Calculated properties

Calculations on orthorhombic MoPrC2 (Pnma) with r2SCAN yield a crystal density of 7.41 g/cm3, a ΔE vs. competing phases of 64 meV per atom and a density of states at the Fermi energy of 0.26 per eV per atom.

With rev-vdW-DF2, we obtain for rhombohedral Ti2AcNaO6 (R3) a cell volume per atom of 12 Å3/atom.

With r2SCAN, we obtain for hexagonal Tl2Ba (P63/mmc) a magnetic moment of 0.0 μB per atom.

With r2SCAN, we obtain for tetragonal VRbTeO6 (P41) a formation enthalpy of -1.9 eV per atom.

With r2SCAN, we obtain for hexagonal YCO3F (P-6m2) a magnetic moment of 0.0 μB per atom.

With r2SCAN, we obtain for CsMgTaO4 (Pna21) a static ε_r of 8.

With r2SCAN, we obtain for hexagonal NbP (P63/mmc) a magnetic moment of 0.0 μB per atom.

With r2SCAN, we obtain for monoclinic Be2Na2O3 (C2/m) a static ε_r of 8.

Calculations on orthorhombic SnLiI3 (Imm2) with HSE06 yield a theoretical smallest valence-to-conduction band separation at the same k-point of 2.12 eV.

With r²SCAN, averaged at 300 K, we obtain for hexagonal NbNaSe2 (P63/mmc) a direction-averaged hole mass of 0.76 m_e.

Calculations on monoclinic NbS2Cl2 (C2/m) with HSE06 yield a theoretical smallest valence-to-conduction band separation at the same k-point of 2.33 eV.

With r2SCAN, we obtain for hexagonal Ru3ThSi2 (P6/mmm) a magnetic moment of 0.0 μB per atom.

With r²SCAN+rVV10, we obtain for RbSbO2 (C2/c) a cell volume per atom of 20 Å3/atom.

Calculations on trigonal Ir2Os4B8H (P-3m1) with a learned potential, on a structure that the potential relaxed and DFT didn't yield an equilibrium volume V_0 from ML force field relaxation only (no DFT relaxation) of 9.33 Å3/atom, a ΔE_f with both energy and relaxation from an ML potential instead of DFT of -0.122 eV per atom and a ΔE_MLIP vs. competing phases (MLIP-relaxed, not DFT-relaxed) of 58 meV per atom.

Calculations on monoclinic ordered W0.2Mo0.8Te0.8Se1.2 (Cm) with PBEsol yield a static ε_r of 15.

In experiments on As2Te3 (C2/m), the volume is 28.45 Å³/atom (diffraction). Calculations on As2Te3 (P-3m1) with rev-vdW-DF2 yield a cell volume per atom of 29 Å3/atom.